crystal & symmetry & system & experiment & theory & atomic volume [Å^3/atom] \\
\hline
L12 Ni3Sn & Pm-3m & +2.4% uniaxial strain along [001] & unstrained Ni3Sn (Pm-3m): volume 13.03 Å³/atom (diffraction) & PET-OMat-S (machine-learned potential) & 13.0 \\
AgTaO3 & C2/m & at 1.5 GPa & AgTaO3 (R3c) at ambient pressure: volume 12.10 Å³/atom (diffraction) & GGA-PBEsol & 12.8 \\
Cl (chlorine) & Cmce, #64 & - & volume 27.89 Å³/atom (55 K, diffraction) & rev-vdW-DF2 & 25.6 \\
Sc3Ru2Ga & P4/mmm & - & - & GGA-PBEsol & 16.7 \\